Computed values

1. K4O25W6Zn5 (R3): HSE06 hybrid DFT calculated E_gap 5.15 eV
2. HgCdSO3F4 (P21): HSE06+D3 calculated E_gap 2.70 eV
3. HfO6Pb2 (Pbcn): DD-r²SCANH with spin-orbit coupling calculated E_gap 2.48 eV
4. I32In8Sr3Zn (P1): HSE06 hybrid DFT calculated E_gap 2.45 eV
5. AgKMgTe2 (I-4m2): HSE06 hybrid DFT calculated E_gap 2.27 eV
6. Co4CrFeSi2 (P4/mmm): r2SCAN meta-GGA calculated E_gap 0.00 eV
7. SnI2 (tin(II) iodide) (P-3m1): HSE06 hybrid DFT calculated E_gap 2.33 eV [experiment: SnI2 (C2/m): optical gap 2.57 eV (the direct exciton band, at 13 K, by polarised reflectivity, on a single crystal)]
8. AlSb (aluminum antimonide) (P4_2/mnm): HSE06 hybrid DFT calculated E_gap 1.34 eV [experiment: AlSb (zincblende, F-43m): band gap 1.65 eV]
9. Ga18Lu17O54Tl (P3m1): HSE06 hybrid DFT calculated E_gap 4.14 eV
10. Al2BGa3La6O24Sc4 (I-4): HSE06 hybrid DFT calculated E_gap 4.62 eV
11. Be2MgO8P2 (C2/c): r2SCAN meta-GGA calculated E_gap 6.52 eV
12. Ba2Bi2O5 (Pbam): HSEsol calculated E_gap 1.71 eV
13. CuCrO4 (Cmcm): HSE06 hybrid DFT calculated E_gap 2.73 eV
14. F2OSr2 (P-3m1): r2SCAN meta-GGA calculated E_gap 4.86 eV
15. Sr3Cd2As2Se2 (R-3m): HSE06 hybrid DFT calculated E_gap 1.38 eV
16. Zn3(BO3)2 (zinc orthoborate) (Pnnm): HSE06 hybrid DFT calculated E_gap 4.80 eV
17. Sr12IrTa7O32 (P1): HSE06 hybrid DFT calculated E_gap 2.12 eV
18. Ti3AlC4 (Pm-3m): r2SCAN meta-GGA calculated E_gap 0.00 eV
19. P3RbTh2 (P6_3/mmc): HSEsol calculated E_gap 1.31 eV
20. In2ThI6 (P21/c): HSE06 hybrid DFT calculated E_gap 2.96 eV
21. CaSe8Th2Y2 (R-3m): r²SCAN+rVV10 calculated E_gap 2.21 eV
22. Cd30RaS31 (R-3): r²SCANh calculated E_gap 1.51 eV
23. Cd(NH3)2F2 (C2/m): r²SCAN+D4 calculated E_gap 4.08 eV
24. RbTi3N4 (R-3m): DFT (PBEsol) calculated E_gap 0.00 eV
25. As41GeOsRe17 (Cm): HSE06 hybrid DFT calculated E_gap 0.00 eV
26. Cs4Li3CuSe2S2 (P-4m2): rev-vdW-DF2 calculated E_gap 1.58 eV
27. HgF2 (mercuric fluoride) (P4_2/mnm): r²SCAN+rVV10 calculated E_gap 1.51 eV
28. N4NaScZr2 (R-3m): HSE06 hybrid DFT calculated E_gap 2.33 eV
29. As2K2Pt (Cmcm): HSE06 hybrid DFT calculated E_gap 0.87 eV
30. PbCu16Be7Ge7SiTe32 (P1): HSEsol calculated E_gap 0.80 eV
31. N2O3Y4 (Cmcm): HSE06 hybrid DFT calculated E_gap 2.24 eV
32. ordered Mg0.5Zn0.5As (Pca2_1): HSE06 hybrid DFT calculated E_gap 1.29 eV